Relaxed structures from a DFT study of interstitial Au in BAs (F-43m)

They can include metastable forms and reference structures, such as a clean host or a free molecule. Learned potentials proposed many of the starting structures, and made any amorphous part.

A periodic cell (As27AuB27, charge -3), relaxed in HSE06 with forces of up to 0.20 eV/Å left:
55
Lattice="-7.1767 0 7.1767 0 7.1767 7.1767 -7.1767 7.1767 0" pbc="T T T"
B -2.406 2.403 0.052
B -4.789 4.79 0.054
B -7.188 7.178 0.121
B -4.78 2.401 2.458
B -7.176 4.769 2.461
B -2.404 4.78 2.458
B -9.597 7.181 2.453
B -4.771 7.179 2.46
B -7.185 9.593 2.452
As -3.59 3.585 3.646
As -5.984 5.983 3.637
As -8.403 8.402 3.636
B -9.587 4.791 4.808
B -4.783 4.782 4.849
B -7.195 7.195 4.845
B -4.793 9.588 4.804
B -7.153 2.397 4.879
B -2.406 7.153 4.869
B -9.61 9.6 4.909
As -10.858 8.217 5.909
As -8.218 10.852 5.913
As -5.994 3.579 6.02
As -8.389 5.99 6.024
As -3.581 5.991 6.019
As -5.991 8.391 6.022
B -4.873 2.284 7.047
B -2.299 4.86 7.045
B -7.189 4.793 7.222
B -9.614 7.17 7.213
B -4.795 7.186 7.22
B -7.168 9.613 7.216
As -10.3 10.278 7.274
As -8.382 3.6 8.418
As -10.77 5.979 8.421
As -6.027 6.023 8.405
As -13.145 8.39 8.436
As -8.405 8.408 8.386
As -3.602 8.378 8.418
As -5.975 10.767 8.421
As -8.398 13.132 8.437
Au -10.76 10.81 9.469
B -7.227 7.225 9.564
B -5.019 5.018 9.737
B -9.34 9.351 9.86
As -8.371 6.016 10.792
As -6.017 8.367 10.793
As -13.21 10.833 10.811
As -10.834 13.209 10.815
As -10.72 8.318 10.863
As -8.308 10.718 10.874
B -7.136 4.852 11.984
B -4.854 7.137 11.985
As -8.369 8.364 13.222
As -10.778 10.775 13.184
As -13.174 13.17 13.206

A periodic cell (As27AuB27, charge -2, net moment 1 μB), relaxed in HSE06 with forces of up to 0.39 eV/Å left:
55
Lattice="-7.1767 0 7.1767 0 7.1767 7.1767 -7.1767 7.1767 0" pbc="T T T"
B -2.405 2.401 0.044
B -4.793 4.792 0.044
B -7.189 7.181 0.106
B -4.791 2.398 2.439
B -7.182 4.77 2.444
B -2.401 4.789 2.438
B -9.598 7.179 2.437
B -4.771 7.184 2.443
B -7.181 9.594 2.435
As -3.59 3.586 3.618
As -5.985 5.985 3.616
As -8.381 8.38 3.602
B -9.587 4.795 4.817
B -4.785 4.784 4.823
B -7.188 7.187 4.829
B -9.576 9.568 4.819
B -4.797 9.587 4.814
B -7.147 2.393 4.878
B -2.4 7.148 4.869
As -10.82 8.275 5.916
As -8.281 10.814 5.92
As -5.986 3.589 6.011
As -8.382 5.991 6.019
As -3.591 5.984 6.008
As -5.992 8.383 6.018
B -4.858 2.309 7.05
B -2.323 4.845 7.051
B -7.18 4.795 7.218
B -9.597 7.175 7.21
B -4.796 7.178 7.217
B -7.176 9.594 7.21
As -10.28 10.26 7.454
As -8.38 3.6 8.405
As -10.772 5.983 8.404
As -6.017 6.015 8.407
As -13.14 8.4 8.416
As -8.381 8.381 8.4
As -3.603 8.377 8.405
As -5.984 10.768 8.404
As -8.407 13.131 8.418
B -7.209 7.207 9.574
Au -10.773 10.833 9.594
B -5.044 5.043 9.79
B -9.336 9.346 9.859
As -8.377 6.008 10.79
As -6.011 8.374 10.792
As -13.236 10.833 10.832
As -10.836 13.239 10.836
As -10.729 8.31 10.866
As -8.299 10.725 10.876
B -7.174 4.838 11.999
B -4.847 7.173 12.001
As -8.37 8.366 13.217
As -10.777 10.775 13.186
As -13.179 13.172 13.204

A periodic cell (As27AuB27, charge +2, net moment 1 μB), relaxed in DD-RSH-CAM with forces of up to 0.32 eV/Å left:
55
Lattice="-7.1767 0 7.1767 0 7.1767 7.1767 -7.1767 7.1767 0" pbc="T T T"
B -2.347 2.311 0.039
B -4.803 4.777 0.037
B -2.347 0.037 2.31
B -0.085 2.281 2.297
B -7.173 4.777 2.398
B -2.411 4.766 2.399
B -4.803 7.146 2.4
As -3.607 3.581 3.588
As -5.993 5.966 3.593
As -8.38 8.357 3.6
B -4.818 0.063 4.83
B -7.173 2.368 4.805
B -2.413 2.391 4.783
B -4.8 4.771 4.787
B -0.071 4.79 4.794
B -7.177 7.168 4.789
B -2.405 7.152 4.798
B -4.807 9.458 4.831
B -9.414 4.798 4.897
As -5.998 3.585 5.978
As -3.615 5.97 5.973
As -10.773 8.392 6.005
As -6.015 8.358 6.015
As -8.407 10.758 5.992
As -8.332 6.023 6.058
B -4.829 2.35 7.143
B -7.185 4.774 7.189
B -2.423 4.783 7.161
B -9.593 7.181 7.206
B -4.79 7.17 7.173
B -7.201 9.574 7.19
B -7.174 14.296 7.157
As -13.161 8.316 8.347
As -10.788 10.705 8.258
As -8.393 3.578 8.365
As -10.779 5.97 8.388
As -6.026 6.028 8.358
As -8.386 8.373 8.387
As -3.609 8.367 8.37
As -6 10.754 8.384
As -8.374 13.115 8.357
B -5.06 4.579 9.275
B -7.202 7.179 9.596
B -9.588 9.557 9.578
B -4.794 9.564 9.575
As -13.461 10.669 10.729
As -8.411 5.978 10.762
As -10.775 8.307 10.768
As -5.993 8.38 10.768
As -8.312 10.748 10.775
As -10.559 13.525 10.936
Au -11.143 11.279 10.955
As -8.365 8.33 13.148
As -13.144 13.113 13.133
As -10.732 10.71 13.354

A periodic cell (As27AuB27, charge +1), relaxed in DD-RSH-CAM with forces of up to 0.42 eV/Å left:
55
Lattice="-7.1767 0 7.1767 0 7.1767 7.1767 -7.1767 7.1767 0" pbc="T T T"
B -0.052 0.074 0.106
B -2.296 2.291 0.093
B -4.485 4.561 0.263
B -4.736 2.36 2.433
B -7.129 4.786 2.403
B -9.566 7.127 2.441
B -7.209 9.515 2.378
As -3.563 3.594 3.583
As -5.944 5.98 3.587
As -8.369 8.343 3.607
B -4.767 0.088 4.752
B -7.15 2.398 4.791
B -9.493 4.777 4.789
B -4.758 4.781 4.789
B -7.142 7.165 4.784
B -9.561 9.565 4.782
As -5.955 3.591 5.973
As -8.331 5.984 5.974
As -3.563 5.981 5.966
As -5.938 8.333 5.968
As -10.745 8.387 5.973
As -8.418 10.78 5.963
B -7.151 4.776 7.177
B -9.538 7.186 7.151
B -4.749 7.161 7.179
B -11.944 9.575 7.178
B -7.133 9.579 7.163
B -9.558 11.974 7.182
As -8.343 8.391 8.335
As -8.346 3.59 8.382
As -10.719 6.017 8.369
As -5.958 5.983 8.35
As -3.565 8.326 8.404
As -13.132 8.385 8.385
As -10.738 10.77 8.354
As -8.358 13.137 8.395
As -5.918 10.712 8.471
B -9.571 4.794 9.548
B -4.762 4.783 9.533
B -7.152 7.194 9.537
B -9.532 9.579 9.549
B -11.941 7.174 9.566
As -13.152 10.714 10.591
As -8.417 6.026 10.669
As -10.711 8.354 10.718
As -5.962 8.398 10.731
As -8.33 10.764 10.743
As -10.78 13.119 10.806
B -7.344 4.867 11.854
B -11.875 9.483 11.934
B -9.552 7.179 11.954
Au -12.771 11.383 12.932
As -13.437 13.6 12.973
As -8.358 8.377 13.157
As -10.479 10.631 13.188

A periodic cell (As27AuB27, net moment 1 μB), relaxed in DD-RSH-CAM with forces of up to 0.26 eV/Å left:
55
Lattice="-7.1767 0 7.1767 0 7.1767 7.1767 -7.1767 7.1767 0" pbc="T T T"
B -2.383 2.389 0.034
B -4.772 4.775 0.026
B -7.137 7.188 0.089
B -4.773 2.392 2.421
B -7.163 4.757 2.422
B -2.381 4.78 2.424
B -4.755 7.128 2.432
B -9.567 7.183 2.416
B -7.195 9.577 2.42
As -3.584 3.592 3.603
As -5.977 5.959 3.604
As -8.373 8.371 3.602
B -7.157 2.37 4.829
B -4.769 4.784 4.811
B -11.961 7.204 4.821
B -7.177 7.166 4.798
B -4.772 9.534 4.841
B -9.561 9.579 4.802
B -2.285 7.12 4.894
B -7.198 12.014 4.87
As -6.017 3.577 5.951
As -8.385 5.976 5.982
As -3.557 6.017 5.974
As -10.767 8.389 5.985
As -5.985 8.356 5.995
As -8.358 10.771 5.995
B -4.833 2.38 7.103
B -2.287 4.87 7.117
B -7.192 4.78 7.187
B -9.58 7.179 7.185
B -4.775 7.191 7.2
B -7.162 9.573 7.191
As -3.948 4.059 7.782
As -8.358 8.361 8.343
As -8.373 3.589 8.384
As -10.749 5.963 8.383
As -6.049 6.044 8.359
As -13.107 8.396 8.428
As -3.583 8.376 8.39
As -5.966 10.757 8.389
As -8.348 13.157 8.416
B -4.953 4.998 9.647
B -7.193 7.2 9.57
B -9.273 9.275 9.813
Au -10.997 10.379 9.918
As -8.349 5.982 10.777
As -5.982 8.375 10.773
As -8.29 10.717 10.822
As -13.289 10.816 10.841
As -10.782 13.215 10.796
As -10.667 8.147 10.882
B -9.572 11.944 11.968
As -8.328 8.373 13.218
As -10.757 10.749 13.188
As -13.138 13.181 13.205

A periodic cell (As27AuB27, charge -1), relaxed in DD-RSH-CAM:
55
Lattice="-7.1767 0 7.1767 0 7.1767 7.1767 -7.1767 7.1767 0" pbc="T T T"
B -2.39 2.404 0.026
B -4.761 4.766 0.011
B -4.764 2.385 2.411
B -7.151 4.772 2.415
B -2.368 4.781 2.448
B -9.547 7.164 2.386
B -4.435 6.91 2.738
As -3.562 3.571 3.606
As -8.334 8.366 3.56
As -5.918 5.926 3.677
B -7.152 2.408 4.797
B -9.552 4.783 4.796
B -4.72 4.788 4.807
B -11.965 7.169 4.802
B -7.147 7.177 4.789
B -9.552 9.517 4.797
As -5.935 3.687 5.906
As -8.367 6.007 5.978
As -3.545 5.983 5.986
As -10.789 8.377 6.016
As -5.957 8.369 5.983
As -8.359 10.737 5.972
B -0.138 7.01 7.03
B -4.737 2.56 7.127
B -7.169 4.827 7.19
B -9.562 7.178 7.203
B -4.759 7.173 7.186
B -7.157 9.558 7.189
B -9.569 11.915 7.193
As -6.546 2.038 7.812
As -8.438 3.683 8.42
As -10.671 5.912 8.402
As -5.96 5.993 8.378
As -8.357 8.371 8.382
As -3.573 8.371 8.375
As -10.745 10.764 8.389
As -5.961 10.754 8.382
As -8.403 13.095 8.351
Au -12.966 7.244 8.508
B -7.23 2.511 9.631
B -7.159 7.177 9.588
B -9.557 9.557 9.587
B -11.941 11.967 9.583
As -8.349 5.986 10.789
As -10.689 8.353 10.825
As -5.969 8.377 10.773
As -13.133 10.749 10.757
As -8.355 10.755 10.764
As -10.748 13.166 10.773
B -14.327 11.91 11.931
B -9.524 7.199 12.007
B -11.937 9.554 11.963
As -13.168 13.093 13.102
As -8.365 8.38 13.159
As -10.752 10.751 13.156

A periodic cell (As27AuB27, charge +3), relaxed in DD-RSH-CAM:
55
Lattice="-7.1767 0 7.1767 0 7.1767 7.1767 -7.1767 7.1767 0" pbc="T T T"
B -4.807 4.783 0.037
B -0.077 2.295 2.271
B -7.17 4.779 2.394
B -2.413 4.769 2.398
B -4.805 7.145 2.395
As -3.606 3.582 3.59
As -5.989 5.964 3.593
As -8.368 8.369 3.625
B -4.811 0.059 4.823
B -2.414 2.398 4.787
B -4.798 4.772 4.784
B -0.079 4.798 4.805
B -7.169 7.164 4.785
B -2.406 7.156 4.797
B -4.824 9.446 4.809
B -9.418 4.813 4.857
As -5.996 3.581 5.973
As -3.612 5.968 5.973
As -6.007 8.349 6.037
As -10.768 8.395 6.013
As -8.409 10.758 6.004
As -8.327 6.031 6.068
B -4.838 2.347 7.138
B -7.194 4.752 7.175
B -2.42 4.79 7.158
B -9.591 7.183 7.205
B -4.783 7.155 7.176
B -2.361 9.496 7.197
B -7.199 9.573 7.191
B -7.176 14.3 7.151
As -13.161 8.312 8.345
As -10.773 10.697 8.256
As -8.404 3.582 8.365
As -10.778 5.972 8.391
As -6.031 6.015 8.368
As -8.382 8.37 8.397
As -3.612 8.373 8.373
As -5.998 10.752 8.39
As -8.367 13.116 8.357
B -5.053 4.55 9.24
B -2.355 7.206 9.47
B -7.2 7.172 9.6
B -9.59 9.555 9.579
B -4.793 9.565 9.575
As -8.413 5.977 10.767
As -10.778 8.303 10.763
As -5.988 8.38 10.769
As -13.465 10.64 10.794
As -8.309 10.749 10.767
Au -11.181 11.306 10.961
As -10.526 13.534 10.954
B -7.175 9.542 11.975
As -8.368 8.335 13.15
As -13.143 13.116 13.14
As -10.743 10.734 13.35

A periodic cell (As27AuB27, charge -3), relaxed in DD-RSH-CAM with forces of up to 0.17 eV/Å left:
55
Lattice="-7.1767 0 7.1767 0 7.1767 7.1767 -7.1767 7.1767 0" pbc="T T T"
B -2.406 2.403 0.051
B -4.789 4.79 0.053
B -7.189 7.178 0.122
B -4.78 2.401 2.458
B -7.175 4.767 2.459
B -2.404 4.78 2.458
B -9.599 7.181 2.454
B -4.769 7.178 2.459
B -7.186 9.595 2.453
As -3.59 3.584 3.642
As -5.983 5.982 3.635
As -8.403 8.403 3.635
B -9.587 4.792 4.808
B -4.782 4.781 4.848
B -7.194 7.194 4.842
B -4.794 9.588 4.804
B -7.153 2.396 4.879
B -2.405 7.152 4.869
B -9.609 9.6 4.908
As -10.856 8.22 5.91
As -8.22 10.85 5.915
As -5.992 3.578 6.021
As -8.388 5.991 6.023
As -3.581 5.989 6.019
As -5.992 8.39 6.02
B -4.873 2.282 7.053
B -2.296 4.861 7.05
B -7.189 4.792 7.222
B -9.614 7.169 7.214
B -4.793 7.186 7.22
B -7.167 9.613 7.216
As -10.297 10.276 7.287
As -8.382 3.6 8.417
As -10.77 5.976 8.42
As -6.029 6.025 8.402
As -13.147 8.389 8.439
As -8.403 8.405 8.381
As -3.602 8.378 8.417
As -5.973 10.767 8.42
As -8.397 13.134 8.44
Au -10.762 10.812 9.478
B -7.228 7.226 9.563
B -5.025 5.024 9.738
B -9.335 9.345 9.856
As -8.37 6.016 10.788
As -6.018 8.367 10.79
As -13.212 10.836 10.811
As -10.837 13.211 10.815
As -10.72 8.318 10.861
As -8.307 10.717 10.872
B -7.139 4.853 11.985
B -4.856 7.14 11.987
As -8.369 8.364 13.221
As -10.778 10.775 13.182
As -13.176 13.171 13.206

A periodic cell (As27AuB27, charge -2, net moment 1 μB), relaxed in DD-RSH-CAM with forces of up to 0.39 eV/Å left:
55
Lattice="-7.1767 0 7.1767 0 7.1767 7.1767 -7.1767 7.1767 0" pbc="T T T"
B -2.405 2.401 0.044
B -4.793 4.792 0.043
B -7.189 7.181 0.108
B -4.791 2.398 2.439
B -7.181 4.769 2.443
B -2.401 4.788 2.438
B -9.6 7.18 2.439
B -4.77 7.184 2.442
B -7.181 9.596 2.437
As -3.59 3.585 3.615
As -5.985 5.985 3.615
As -8.382 8.381 3.602
B -9.587 4.796 4.817
B -4.784 4.783 4.822
B -7.188 7.187 4.827
B -9.577 9.569 4.82
B -4.798 9.587 4.814
B -7.147 2.392 4.878
B -2.399 7.148 4.868
As -10.819 8.276 5.918
As -8.282 10.813 5.922
As -5.984 3.588 6.011
As -8.38 5.991 6.018
As -3.59 5.983 6.008
As -5.992 8.381 6.016
B -4.858 2.308 7.056
B -2.321 4.846 7.056
B -7.18 4.793 7.218
B -9.597 7.173 7.21
B -4.795 7.178 7.216
B -7.175 9.595 7.211
As -10.277 10.257 7.464
As -8.38 3.6 8.405
As -10.772 5.981 8.403
As -6.018 6.016 8.403
As -13.142 8.399 8.418
As -8.377 8.377 8.394
As -3.603 8.378 8.405
As -5.982 10.768 8.403
As -8.406 13.133 8.42
B -7.208 7.207 9.572
Au -10.776 10.835 9.603
B -5.05 5.049 9.791
B -9.332 9.34 9.853
As -8.377 6.008 10.788
As -6.012 8.374 10.789
As -13.238 10.836 10.832
As -10.838 13.241 10.837
As -10.729 8.31 10.864
As -8.299 10.725 10.873
B -7.176 4.84 12.001
B -4.849 7.176 12.004
As -8.369 8.366 13.215
As -10.778 10.776 13.185
As -13.181 13.173 13.204

A periodic cell (As27AuB27, charge +1), relaxed in HSE06 with forces of up to 0.11 eV/Å left:
55
Lattice="-7.1767 0 7.1767 0 7.1767 7.1767 -7.1767 7.1767 0" pbc="T T T"
B -7.138 7.171 0.062
B -0.04 2.369 2.391
B -2.395 4.758 2.403
B -4.775 7.095 2.398
As -3.593 3.563 3.582
As -5.993 5.936 3.582
As -8.387 8.347 3.58
B -7.147 2.342 4.824
B -4.783 4.755 4.784
B -0.029 4.823 4.849
B -7.193 7.142 4.769
B -9.571 9.553 4.78
B -2.307 7.074 4.899
B -4.806 9.513 4.87
As -6.009 3.567 5.952
As -8.4 5.953 5.954
As -3.587 5.961 5.981
As -6.006 8.326 5.974
As -10.772 8.356 5.96
As -8.365 10.744 5.97
B -4.82 2.376 7.096
B -2.312 4.828 7.115
B -7.209 4.762 7.161
B -9.591 7.147 7.161
B -4.797 7.164 7.175
B -7.173 9.55 7.168
B -2.394 9.536 7.197
B -4.79 11.933 7.192
As -10.937 11.011 7.981
As -6.068 6.023 8.329
As -8.369 8.331 8.311
As -8.389 3.567 8.363
As -10.763 5.938 8.36
As -3.601 8.35 8.369
As -13.113 8.384 8.411
As -5.979 10.73 8.366
As -8.354 13.14 8.395
B -4.901 4.947 9.523
B -7.206 7.177 9.562
B -2.396 7.168 9.564
B -4.788 9.543 9.574
B -7.168 11.912 9.57
B -9.307 9.264 9.762
Au -11.001 10.361 10.176
As -8.366 5.954 10.764
As -5.988 8.349 10.757
As -8.273 10.696 10.807
As -13.339 10.791 10.801
As -10.785 13.205 10.753
As -10.678 8.068 10.853
B -4.8 7.173 11.972
B -9.586 11.921 11.952
As -8.341 8.346 13.205
As -10.771 10.732 13.202
As -13.145 13.156 13.185

A periodic cell (As27AuB27, charge +1), relaxed in DD-RSH-CAM with forces of up to 0.11 eV/Å left:
55
Lattice="-7.1767 0 7.1767 0 7.1767 7.1767 -7.1767 7.1767 0" pbc="T T T"
B -7.138 7.171 0.063
B -0.037 2.371 2.392
B -2.395 4.758 2.402
B -4.774 7.097 2.398
As -3.594 3.563 3.581
As -5.993 5.937 3.582
As -8.387 8.347 3.579
B -7.147 2.342 4.826
B -4.783 4.755 4.784
B -0.031 4.823 4.85
B -7.193 7.142 4.769
B -9.571 9.553 4.78
B -2.306 7.073 4.899
B -4.806 9.51 4.868
As -6.008 3.566 5.953
As -8.4 5.952 5.953
As -3.588 5.961 5.981
As -6.007 8.326 5.974
As -10.772 8.356 5.96
As -8.367 10.743 5.97
B -4.82 2.375 7.098
B -2.312 4.828 7.116
B -7.209 4.762 7.161
B -9.592 7.146 7.16
B -4.797 7.165 7.174
B -2.394 9.536 7.196
B -7.173 9.55 7.167
B -4.79 11.933 7.192
As -10.942 11.013 7.98
As -6.069 6.025 8.326
As -8.369 8.33 8.307
As -8.389 3.566 8.363
As -10.763 5.937 8.359
As -3.601 8.35 8.369
As -13.113 8.384 8.412
As -5.979 10.73 8.366
As -8.355 13.14 8.396
B -4.91 4.949 9.527
B -7.207 7.177 9.561
B -2.397 7.168 9.565
B -4.788 9.543 9.574
B -7.168 11.911 9.57
B -9.3 9.255 9.765
Au -10.987 10.369 10.178
As -8.366 5.954 10.762
As -5.989 8.349 10.756
As -8.271 10.694 10.807
As -13.336 10.795 10.8
As -10.787 13.205 10.754
As -10.678 8.069 10.854
B -4.801 7.173 11.973
B -9.585 11.921 11.953
As -8.341 8.345 13.205
As -10.772 10.73 13.201
As -13.146 13.156 13.186

A periodic cell (As27AuB27, net moment 1 μB), relaxed in r2SCAN with forces of up to 0.12 eV/Å left:
55
Lattice="-7.1767 0 7.1767 0 7.1767 7.1767 -7.1767 7.1767 0" pbc="T T T"
B -0.064 0.074 0.114
B -2.359 2.32 0.076
B -4.482 4.517 0.323
B -4.761 2.365 2.419
B -7.157 4.766 2.399
B -2.401 4.78 2.406
B -4.785 7.151 2.403
B -7.206 9.491 2.364
As -3.584 3.572 3.592
As -5.973 5.96 3.597
As -8.39 8.322 3.592
B -0.202 4.62 4.611
B -4.762 0.115 4.753
B -7.18 2.392 4.795
B -9.541 4.758 4.793
B -4.782 4.759 4.797
B -7.175 7.146 4.794
B -2.402 7.154 4.801
B -9.594 9.517 4.793
B -4.762 9.503 4.781
As -5.981 3.573 5.985
As -8.366 5.959 5.988
As -3.591 5.958 5.983
As -5.973 8.333 5.986
As -10.762 8.358 5.991
As -8.433 10.695 5.965
B -7.178 4.758 7.19
B -4.78 7.144 7.193
B -9.568 7.152 7.178
B -7.164 9.542 7.184
B -11.962 9.552 7.187
B -9.568 11.936 7.173
As -8.374 3.572 8.391
As -10.731 5.974 8.407
As -5.986 5.961 8.374
As -3.587 8.321 8.403
As -13.151 8.353 8.386
As -8.368 8.351 8.366
As -10.76 10.748 8.371
As -8.365 13.124 8.375
As -5.947 10.699 8.454
B -7.17 7.163 9.575
B -9.563 9.547 9.57
B -11.972 11.93 9.56
B -9.58 14.28 9.597
As -8.408 5.968 10.734
As -5.964 8.412 10.722
As -13.178 10.668 10.658
As -10.749 8.331 10.753
As -8.364 10.756 10.753
As -10.801 13.121 10.803
As -6.476 6.644 12.763
Au -12.793 11.739 12.999
As -8.416 8.397 13.186
As -10.596 10.637 13.177

A periodic cell (As27AuB27, net moment 1 μB), relaxed in r2SCAN with forces of up to 0.12 eV/Å left:
55
Lattice="-7.1767 0 7.1767 0 7.1767 7.1767 -7.1767 7.1767 0" pbc="T T T"
B -0.064 2.466 2.507
B -2.359 4.712 2.468
B -4.482 6.909 2.715
As -3.587 3.537 3.618
As -8.364 8.34 3.59
As -5.947 5.915 3.67
B -7.17 2.379 4.791
B -4.761 4.758 4.811
B -7.157 7.158 4.792
B -2.401 7.173 4.798
B -9.58 9.495 4.812
B -4.785 9.544 4.795
B -7.206 11.884 4.756
As -5.963 3.628 5.938
As -8.364 5.971 5.969
As -3.584 5.964 5.984
As -10.801 8.337 6.019
As -5.973 8.352 5.99
As -8.389 10.715 5.985
B -0.202 7.012 7.004
B -4.762 2.507 7.145
B -7.179 4.784 7.187
B -9.541 7.15 7.186
B -4.782 7.151 7.189
B -7.175 9.539 7.186
B -2.402 9.547 7.193
B -9.594 11.909 7.185
B -4.762 11.896 7.173
As -6.476 1.859 7.978
Au -12.793 6.954 8.215
As -8.416 3.612 8.401
As -10.597 5.852 8.393
As -5.981 5.966 8.377
As -8.366 8.351 8.38
As -3.591 8.351 8.375
As -5.973 10.725 8.378
As -10.762 10.751 8.383
As -8.433 13.087 8.358
B -7.178 7.15 9.582
B -9.568 9.544 9.571
B -4.78 9.536 9.585
B -11.962 11.945 9.579
B -7.164 11.934 9.576
B -9.568 14.328 9.565
As -8.374 5.964 10.783
As -10.731 8.366 10.799
As -5.986 8.353 10.766
As -13.151 10.745 10.778
As -8.368 10.743 10.758
As -10.76 13.141 10.763
B -9.563 11.94 11.962
B -11.972 14.322 11.953
As -8.408 8.36 13.126
As -10.749 10.723 13.145
As -13.178 13.061 13.051
